{"compound": "zinc-blende GaAs", "space_group": "F-43m", "system": "N on As's site next to a vacancy of As, charge 0, spin 1/2, about C1 symmetry, nucleus: As with 4 Ga at 2.44 to 2.56 Å, 2.56 Å from the atom with the most spin", "method": "hybrid DFT (HSE06)", "remark": "this charge is never the stable one; the isotropic part lacks core polarization; in a test radical the isotropic part was over 25% off the all-electron value", "⁷⁵As A-tensor principal value closest to zero [MHz]": 151, "⁷⁵As A-tensor principal value (second largest in magnitude) [MHz]": 155, "⁷⁵As hyperfine principal component Azz (largest in magnitude) [MHz]": 222}
{"compound": "amorphous In-Ga-Zn-O (In:Ga:Zn = 1:3:6)", "system": "O atom (of a hydroxyl; neighbours Zn at 2.02 Å (which has 5 O), Zn at 2.08 Å (4 O), In at 2.41 Å (3 O); H at 0.976 Å; 0.98 Å from the defect) at interstitial H (charge -1; as a hydroxyl; nearest metals Zn at 2.4 Å, Zn at 2.4 Å, In at 2.6 Å, Zn at 2.7 Å and Zn at 2.7 Å)", "method": "DFT (r2SCAN)", "remark": "such values missed their lab check; a learned potential made the glass; metals trap two of the electrons, and in HSE06 such forms are almost never as stable as charge +1", "oxygen-17 quadrupolar coupling C_Q [MHz]": -5.98, "EFG asymmetry parameter η": 0.27}
{"compound": "clean (0001) surface of ruthenium", "system": "reaction Ru(tmm)(CO)3 → Ru(tmm)(CO)3* (between the inhibitors; Ru(tmm)(CO)3 = tricarbonyl(trimethylenemethane)ruthenium) at a full inhibitor layer of thiophene (bound by thiophene → C4H4S*; 2.5 per nm²), less one molecule per cell,, supercell area of 1.57 nm²", "method": "rev-vdW-DF2//r²SCAN+rVV10", "remark": "not checked against measurements; the top may be a constrained point on the way into the layer", "apparent barrier (transition state vs. separated reactants) [eV]": -0.28, "activation energy Ea referenced to the adsorbed state [eV]": 0.39}
{"compound": "non-crystalline In-Ga oxide of metal composition In:Ga = 2:1", "system": "Ga atom (neighbours O at 1.83, 1.83, 1.85 and 1.89 Å; nearest metal Ga at 3.06 Å; 2.13 Å from the defect) at an O vacancy (charge +2; the missing O was bonded to 3 In and 1 Ga; nearest metals In at 2.1 Å, Ga at 2.1 Å, In at 2.4 Å, In at 2.7 Å and Ga at 3.1 Å)", "method": "HSE06 on r²SCAN geometries", "remark": "such values missed their lab check; a learned potential made the glass; the sign means little, as η is near 1", "gallium-71 quadrupolar coupling C_Q [MHz]": -9.4, "EFG asymmetry parameter η": 0.97}
{"compound": "the gas-phase reaction Si2Cl6 → 2 SiCl3", "method": "ωB97M(2)//PBE0-D3(BJ)", "remark": "not checked against measurements", "ΔH_rxn at 298 K [kJ mol⁻¹]": 325.5}
{"compound": "H_i point defect near the interface of a-Al₂O₃ on a-InGa₃Zn₂O₈", "system": "d = 0.6 Å from interface 1 into a-InGa₃Zn₂O₈, bonding: 1 O (q = +1), 1 Zn (q = -1)", "method": "hybrid DFT (HSE06)", "remark": "one site in one model; this method missed its lab check", "1H isotropic hyperfine interaction at the main spin-bearing atom, charge state 0 [MHz]": 1176.6}
{"compound": "C substituting for Se in an isolated 2H-WSe₂ monolayer biaxially stretched by 4%", "method": "r²SCAN+rVV10", "stable defect charge q (EF = midgap) [e]": 0.00}
{"compound": "lone antimony atom on a free-standing one-layer 1H-NbS₂ membrane with one vacant S column (two S atoms missing)", "method": "RPBE on rev-vdW-DF2 geometries", "remark": "the same calculation in r2SCAN+rVV10 missed its lab check", "binding energy at the most stable site, relative to the free atom (positive = bound) [eV]": 2.39, "energy at the penetration transition state, referenced to the free atom [eV]": -0.90, "most favourable site energy, adatom on the perfect sheet taken as zero [eV]": -0.34, "ΔETS for passing through the sheet (ref. adatom on pristine sheet) [eV]": 1.15}
{"compound": "amorphous In-Ga-Zn-O (In:Ga:Zn = 2:1:2)", "system": "Ga atom (bonded to 4 O; 3.63 Å from the defect) at an O vacancy (charge +2; the missing O was bonded to 3 In; nearest metals In at 2.2 Å, In at 2.9 Å, In at 3.0 Å, Zn at 3.1 Å and Ga at 3.6 Å)", "method": "DFT (r2SCAN)", "remark": "such values missed their lab check; a learned potential made the glass", "gallium-71 quadrupolar coupling C_Q [MHz]": 16.3, "EFG asymmetry parameter η": 0.49}
{"compound": "gas-phase reaction SiMe3(OiPr) → SiMe3 + OiPr", "method": "a collision-limit estimate on r²SCAN-D4//PBE0-D3(BJ)", "remark": "not checked against measurements", "maximum possible log10 k∞ at 200 °C, k∞ in s⁻¹": -31.6, "maximum possible log10 k∞ at 300 °C, k∞ in s⁻¹": -22.6, "maximum possible log10 k∞ at 400 °C, k∞ in s⁻¹": -16.3}
{"compound": "L12 ScPd₃", "space_group": "#221", "system": "structure optimized with r2SCAN", "method": "DFT (PBEsol)", "ρλ at constant λ [×10⁻¹⁶ Ω m²]": 11.4}
{"compound": "amorphous In-Ga-Zn oxide (In:Ga:Zn = 5:1:3)", "system": "O atom (neighbours Ga at 1.86 Å (which has 4 O), Zn at 1.90 Å (4 O), Zn at 1.94 Å (4 O)), defect-free, quenched sample 2, 1 eV broadening, energy scale calibrated to ZnO's measured peak", "method": "r²SCAN with half a core hole", "remark": "such values missed their lab check; a learned potential made the glass", "O K-edge onset energy (σ = 0.25 Mb) [eV]": 532.08, "center of mass of the O K-edge XAS spectrum between 528 and 548 eV [eV]": 538.88, "O K-edge XANES peak energy (peak 1 of 3) [eV]": 534.7, "absorption peak position E_peak at the O K edge (peak 2 of 3) [eV]": 536.8, "position of the 3rd of 3 oxygen K-edge X-ray absorption peaks [eV]": 544.1}
{"compound": "gas-phase ligand exchange Ir(acac)(cod) + AlH3 → IrH(cod) + AlH2(acac)", "system": "acac: acetylacetonate, cod: 1,5-cyclooctadiene", "method": "PW6B95-D3(BJ)//ωB97X-D3(BJ)", "remark": "not checked against measurements", "relative enthalpy ΔH of the singlet TS in step 2 of 2 at 298 K (separated reactants as zero) [kJ mol⁻¹]": -172.9}
{"compound": "hydroxylated monoclinic HfO2(-111), with 2.3 terminal OH and 2.3 bridging OH per nm²", "system": "reaction O-H* + AlMe2(OiPr) → O-AlMe(OiPr)* + CH4 (first ligand exchange), simulation cell of area 1.31 nm²", "method": "HSE06-D3(BJ)//r²SCAN+rVV10", "remark": "not checked against measurements", "adsorption energy E_ads of the reactant (negative = exothermic) [eV]": -3.39, "E(separated products) − E(separated reactants) [eV]": -4.31, "ΔE from infinitely separated reactants to infinitely separated products for the best of the sites tested [eV]": -4.31, "reaction energy ΔE from non-interacting reactants to adsorbed products, desorption not included [eV]": -4.66, "gaseous product desorption energy [eV]": 0.35}
{"compound": "NHN* on Ni(111)", "method": "rev-vdW-DF2", "nearest-neighbour N_ads–Ni_surf distance [Å]": 1.85, "N-N bond length of the adsorbed species [Å]": 1.25, "r(N–H) within the adsorbate [Å]": 1.04}
{"compound": "pristine (110) facet of W", "system": "ordered monolayer of the thiol C10H5F17S (R-SH → RS* + ½ H2, R = 1H,1H,2H,2H-perfluorodecyl), packing density 3.54 molecules/nm², 1 per supercell", "method": "BEEF-vdW on rev-vdW-DF2 geometries", "remark": "not checked against measurements", "energy change per molecule on reaction of the gas with the uncoated surface (negative if energy is released) [eV]": -2.90, "WF of the uncoated surface [eV]": 5.06}
{"compound": "beta-Si₃N₄", "system": "Y_Si defect, charge -2, spin 1/2, about Cs symmetry, nucleus: N with 2 Si at 1.62 to 1.65 Å and 1 Y at 2.11 Å, 2.11 Å from the atom with the most spin, mean of 2 alike", "method": "PBEsol on HSE06 geometries", "remark": "this charge is never the stable one; the sign means little, as η is near 1", "e²Qq/h (¹⁴N) [MHz]": -1.50}
{"compound": "O-vacancy defect near the interface between SiO₂ and Si(111)", "system": "1.0 Å into the amorphous SiO₂ from interface 2, site bonded to 2 Si, EF at the VBM of Si, vs. O₂ molecules", "method": "hybrid DFT (HSE06)", "remark": "one site in one model; not checked against measurements", "defect formation energy E_f for q = +1 [eV]": 6.95, "defect formation energy E_f for q = 0 [eV]": 4.81}
{"compound": "anti-aligned bilayer HfS₂ under interlayer sliding (initial stacking AbC AcB, final stacking AbC BaC)", "system": "out-of-plane pressure of 1 GPa, stacking labeled bottom to top, anions in uppercase", "method": "DFT (LDA)", "remark": "not checked against measurements", "lattice parameter fixed to that of the isolated monolayer [Å]": 3.564, "Δ(V_vac,top − V_vac,bottom) [mV]": -146.1, "switchable 2D polarization (half the absolute change in out-of-plane dipole moment per unit area) [pC/m]": 0.647, "activation energy for interlayer sliding [meV per unit cell]": 15.88, "E_barrier/A for interlayer sliding [meV/Å^2]": 1.443, "critical shear stress for interlayer sliding [MPa]": 354}
{"compound": "gaseous PH2I", "system": "name: iodophosphine", "method": "CCSD(T)//ωB97X-D3(BJ)", "IP_vert [eV]": 9.34}
{"compound": "the gas-phase reaction HF + Si(OCH3)(OSiH3)3 → CH3OH + SiF(OSiH3)3", "system": "second reactant: a molecular model of a methoxy group; surface modeled: silica", "method": "r²SCAN-D4//ωB97X-D3(BJ)", "remark": "not checked against measurements", "heat of reaction ΔH at 298 K [kJ mol⁻¹]": -35.9}
{"compound": "LiPt₃B", "space_group": "#189", "method": "DFT (r2SCAN)", "length of lattice vector a [Å]": 9.263, "c-axis lattice parameter [Å]": 2.781, "expt.": "a = 9.236, c = 2.768 Å (diffraction)"}
{"compound": "Si(100) (2×1) reconstructed surface with every dimer atom capped by one H", "system": "reaction MoCl5 → MoCl4* + Cl* (opening one of the surface's Si-Si bonds), 1.18 nm² supercell, gas pressure 10 Pa", "method": "transition-state theory on rev-vdW-DF2//r²SCAN+rVV10", "remark": "this method missed its lab check on sticking probabilities; a lower path may exist; with estimated vibrations", "base-10 logarithm of the unimolecular rate constant from the adsorbed state in s⁻¹ at 250 °C": 0.3}
{"compound": "reaction Al(hfac)Cl* → AlCl* + hfac* on Al-terminated θ-CuAl2(001)", "system": "hfac: hexafluoroacetylacetonate", "method": "harmonic transition-state theory on optB88-vdW//rev-vdW-DF2", "remark": "the same calculation in rev-vdW-DF2 missed its lab check on barriers; DFT didn't follow the whole path", "base-10 logarithm of the forward reaction rate constant in s⁻¹ at 200 °C": 4.2, "base-10 logarithm of the forward reaction rate constant in s⁻¹ at 300 °C": 5.8, "base-10 logarithm of the forward reaction rate constant in s⁻¹ at 400 °C": 6.9}